Computed values

With PBEsol, we obtain for Ti2Cu (I4/mmm) a lowest zone-centre optic mode frequency (negative when imaginary) of 170.0 cm⁻¹, an ab-plane electron-phonon resistivity at 300 K of 25.98 μΩ cm, a phonon-limited electrical resistivity ρ_c at 300 K of 23.70 μΩ cm, a λ_e-ph of 0.302 and an electron mean free path at 300 K of 6.794 nm.
With PBEsol, we obtain for WMnAl (I4mm) (constrained to the CrMnAl lattice) (remark: without LO-TO splitting) a maximum zone-center phonon frequency (no LO-TO splitting) of 444 cm⁻¹.
With PET-OMAD-S (machine-learned potential), we obtain for MgY3N (Pm-3m) a formation energy of -0.83 eV atom⁻¹.
With BEEF-vdW, we obtain for V5Ni (P2/m) (+1% biaxial strain in the (001) plane) a V/N of 13.1 Å3/atom.
With RS-DDH, we obtain for KLuO2 (R3m) a calculated band gap of 6.26 eV.
With GAM, we obtain for Y3Ru2Ga (P4/mmm) a formation energy of -0.33 eV atom⁻¹.
Calculations on N (P4_2/mnm) (at 2 gigapascals) with HSE06+D3 yield a lowest zone-centre optic mode frequency (negative when imaginary) of 64.91 cm⁻¹.
With r²SCAN+D3(BJ)-ATM, we obtain for FrTl2NbS4 (I-42m) a formation energy of -1.04 eV atom⁻¹.
With r2SCAN, we obtain for CsRb2At3 (P-3m1) (-0.5% biaxial strain in the (0001) plane) a total (electronic + ionic) dielectric constant of 5.1.
With MACE-MPA-0 (machine-learned potential), we obtain for ScY3Ag2 (P4/mmm) a stiffness matrix element C44 of 35.64 GPa, a ν (Hill average) of 0.296, a longitudinal sound speed in the polycrystalline material of 3.964 km/s, a shear sound speed (polycrystalline) of 2.135 km/s and a θ_D^el of 240.1 K.
Calculations on L21 NbRu2Al (+1.6% [001] uniaxial strain, lateral dimensions fixed) with r2SCAN yield an electronic density of states near the Fermi level (within about 0.2 eV) of 0.042 states/eV per atom, a strain energy of 4.930 meV atom⁻¹ and a uniaxial normal stress (compression negative) of 6.666 GPa.
Calculations on CuInSe2 (P3m1) with r2SCAN yield a V/N of 24.6 Å3/atom. When CuInSe2 (I-42d) is measured, the volume is 24.29 Å³/atom (diffraction).